Simulation summary

HSE06 predicts that MgZn₂SSe₂(112̄0) surface (space group P3m1) (film 4.0 angstroms in thickness) has a theoretical band gap E_g of 3.64 eV.
r²SCAN predicts that a lithium-on-zinc substitution (next to 1 Rh, 9 Ti and 4 Zn) in Ti₃RhZn₂ (space group P4mm) (1 out of 8) has an average DOS within approximately ±0.4 eV of the Fermi level of 0.695 states/eV per atom.
GGA-PBEsol predicts that CsK₂Au₂ (space group Cmc2₁) has a bulk elastic modulus of 12 GPa.
vdW-DF-cx predicts that Nb3MoRu (space group Cmcm) has an average DOS within approximately ±0.2 eV of the Fermi level of 0.473 states/eV per atom.
BEEF-vdW gives Be₂Zn₂TeS₃ (space group Cm) (remark: doubtful) an orientationally averaged effective hole mass (harmonic average) of 0.394 mₑ.
r²SCAN predicts that Pt₇Ag₅(001) surface (space group C2/m) (film 6.9 angstroms in thickness) has an average DOS within approximately ±0.2 eV of the Fermi level of 0.723 states/eV per atom.
GGA-PBEsol predicts that a neutral missing tellurium atom (site 7 of 9) in a sheet of Bi₃InSb₂Te₉ (vs. pure elements, 30 atoms/cell) has a formation energy of 1.19 eV.
GGA-PBEsol gives K2AgAuS2 (space group Amm2) a volume per atom of 24.5 A^3/atom.
r²SCAN gives a tantalum-on-gadolinium substitution in anti-ThCr2Si2-type Gd₂BiO₂ (with 25% tantalum) an average DOS within approximately ±0.4 eV of the Fermi level of 0.285 states/eV per atom, a spin polarization near E_F of 25.98 %, a total magnetization of the cell of 21.37 μB and a largest local spin magnetic moment μ_spin of 6.765 μB.
HSE06 gives a (0001) film of Li2NiO2 (about 10 Å thick, with Ag for the outermost Li) an E_vac − E_F of 4.29 eV.
r²SCAN gives the (101) surface of Nb4WGe3 (space group I4/mcm) (11.4 Å film) an E_vac − E_F of 4.09 eV.
GGA-PBEsol gives Mo₃Co₂NiSi₃ (space group P3m1) a volume per atom of 14.0 A^3/atom.
GGA-PBEsol predicts that V₂IrTe₆(100) surface (space group C2/m) (film 9.6 angstroms in thickness) has an average DOS within approximately ±0.2 eV of the Fermi level of 0.768 states/eV per atom, a spin polarization near E_F of 66.59 % and a largest local spin magnetic moment μ_spin of 1.606 μB.
GGA-PBEsol gives La₂Mn₂Rh₃B₄ (space group Fmmm) a volume per atom of 13.6 A^3/atom.
r2SCAN+D3(BJ) predicts that Cd substituting for S (site 1 of 2) in S (space group P3221) (11.1% Cd) has a ⟨d_NN⟩ (dopant site, 2-fold coordination) of 2.466 angstrom.
PET-OMat-S (machine-learned potential) predicts that Co₂Pt₂NiAl (space group P4mm) has a stiffness matrix element C44 of 121.8 GPa, a Poisson's ratio ν_H in the Hill approximation of 0.292, a longitudinal sound speed in the polycrystalline material of 4.693 km s⁻¹, a v_t (polycrystal) of 2.542 km s⁻¹ and a Debye temperature derived from elastic moduli of 360.6 K.
AM05 predicts that a chlorine-on-oxygen substitution in Lu₂O₂S (space group P3̄m1) (1 out of 12) has a theoretical largest energy gap near the Fermi level of 2.891 eV and a theoretical gap between the highest occupied and lowest unoccupied levels of 0.000 eV. When undoped Lu2O2S (P-3m1) is measured, the band gap is 4.48 eV (powder, diffuse reflectance).
GGA-PBEsol gives a nickel-on-aluminum substitution (4-fold site) in Sr₂Pt₄Al₃Si (space group C222) (1 out of 9) a cell length a of 5.925 angstrom, a unit-cell parameter b of 6.444 angstrom, a lattice parameter c of 9.869 angstrom, a ⟨d_NN⟩ (dopant site, 4-fold coordination) of 2.485 angstrom and a change in cell volume per atom of -1.017 %.
GGA-PBEsol gives a tantalum-on-vanadium substitution in VMo₂S₄ (space group P1̄) (1 out of 4) a substitution energy of 0.51 eV.
HSE06 predicts that neutral antisite arsenic on the phosphorus sublattice in Al₂PAs (space group R3̄m) (32-site supercell) has an average DOS within approximately ±0.4 eV of the Fermi level of 0.250 states/eV per atom.
GGA-PBEsol gives Li₃AlGa₂O₆ (space group C2/m) a mass density of 4.560 g/cm3, an avg. NN distance r_NN of 1.985 angstrom, a cell length a of 4.989 angstrom, a unit-cell parameter b of 8.639 angstrom, a lattice parameter c of 5.068 angstrom and an interaxial angle β in the conventional cell of 109.2 deg.
GGA-PBEsol predicts that the (100) surface of CeRuAsO (space group P4/nmm) (4.1 Å film) has an avg. NN distance r_NN of 2.272 angstrom, a film thickness measured between the outermost atomic centers of 2.931 angstrom and a shortest interatomic distance of 2.194 angstrom.
PET-MAD-S 1.6 (machine-learned potential) gives TiTaMoAl (space group P4mm) a G_Hill of 68.79 GPa, a Hill-averaged Young's modulus of 179.4 GPa, a stiffness matrix element C11 of 236.8 GPa, a stiffness matrix element C12 of 113.9 GPa, a stiffness matrix element C13 of 111.0 GPa and a stiffness matrix element C33 of 228.6 GPa.
TM gives PdZn₈ (space group I4/mmm) an average DOS within approximately ±0.4 eV of the Fermi level of 0.259 states/eV per atom.